Within PBEsol, LiBaSF (No. 129) is found to have an atomic volume of 19.2 Å³/atom.

PtAu2 (C2/m) (+2.4% uniaxial strain along [100]) was studied in PBEsol, where its atomic volume equals 16.3 Å³/atom.

Within WC, TaNb2N3 (P4/mmm) is found to have an atomic volume of 12.6 Å³/atom.

Within MACE-MPA-0+D3(BJ) (machine-learned potential), LiBSnO4 (No. 82) is found to have an atomic volume of 11.0 Å³/atom.

Cd5SSe4 (I-4) was studied in r2SCAN, where its atomic volume equals 28.1 Å³/atom.

CdHgSeTe (No. 156) was studied in PET-OMat-S (machine-learned potential), where its atomic volume equals 33.5 Å³/atom.

Experimentally, BaCO3 (Pnma) has a volume of 15.19 Å³/atom (diffraction). Within LDA, barium carbonate (No. 40) is found to have an atomic volume of 14.6 Å³/atom.

Within MACE-MPA-0+D3(BJ) (machine-learned potential), BaBi2B2O7 (No. 155) is found to have an atomic volume of 14.7 Å³/atom.

BeZnSnSiAs4 (No. 82) was studied in PBEsol, where its atomic volume equals 21.7 Å³/atom.

In experiments on CoS (P63/mmc), the volume is 12.66 Å³/atom (diffraction). CoS (P4/nmm) was studied in rVV10, where its atomic volume equals 16.3 Å³/atom.

Sr3Ca3As4P2 (P-62m) was studied in HSE06, where its atomic volume equals 27.9 Å³/atom.

Ga3AlNAs3 (No. 6) (+1% (001) biaxial strain) was studied in HSE06, where its atomic volume equals 19.5 Å³/atom.

Within LDA, Nb2Co (I4/mcm) is found to have an atomic volume of 14.9 Å³/atom.

In2BNP2 (No. 8) was studied in PET-MAD-S 1.6 (machine-learned potential), where its atomic volume equals 17.0 Å³/atom.

WRu3Si4 (No. 146) was studied in HSE06, where its atomic volume equals 13.2 Å³/atom.

MgB2C2 (No. 140) was studied in r2SCAN, where its atomic volume equals 9.1 Å³/atom.

Within PET-OMAD-S (machine-learned potential), Zr2B (No. 166) is found to have an atomic volume of 16.5 Å³/atom.

Within HSE03+SOC, Ta2W2Ti (No. 12) is found to have an atomic volume of 16.8 Å³/atom.

In4AsPSb2 (No. 82) (uniaxial [001] strain of -1%) was studied in PBEsol, where its atomic volume equals 30.3 Å³/atom.

Within HSE06, MoSi2-type Au2Al (+1% (110) biaxial strain) is found to have an atomic volume of 16.5 Å³/atom.

chalcopyrite cadmium germanium arsenide (uniaxial [110] strain of -1.5%) was studied in GAM, where its atomic volume equals 27.4 Å³/atom.

In4AlP3N2 (Cm) was studied in MS-PBEl, where its atomic volume equals 20.4 Å³/atom.

Ta5NbC6 (P-62m) was studied in r2SCAN, where its atomic volume equals 12.1 Å³/atom.

Within SevenNet-l3i5 (machine-learned potential), HfZr2PbO8 (I-42m) is found to have an atomic volume of 12.0 Å³/atom.

Within PBEsol, calcium antimonide (No. 164) is found to have an atomic volume of 31.8 Å³/atom.

Experiment gives unstrained SiP (Cmc21) a volume of 20.64 Å³/atom (293 K, diffraction). Within rVV10, silicon phosphide (No. 12) (uniaxial [010] strain of +3%) is found to have an atomic volume of 21.1 Å³/atom.

In the lab, Ba2In2O5 (Ima2) shows a volume of 16.97 Å³/atom (diffraction). Within r2SCAN+D3(BJ), barium indate (No. 12) is found to have an atomic volume of 16.9 Å³/atom.

When LiI (Fm-3m) is measured, the volume is 27.00 Å³/atom (diffraction). Within LDA, LiI (P63/mmc) is found to have an atomic volume of 29.1 Å³/atom.

Within PBEsol, Ti5MoAl2C4 (P-3m1) is found to have an atomic volume of 12.4 Å³/atom.

TaWRu3Co3 (No. 99) was studied in TM, where its atomic volume equals 13.0 Å³/atom.

V2W (No. 69) was studied in SevenNet-0 (machine-learned potential), where its atomic volume equals 14.2 Å³/atom.

Within PET-MAD-S 1.6 (machine-learned potential), In3AlPN3 (P3m1) is found to have an atomic volume of 16.6 Å³/atom.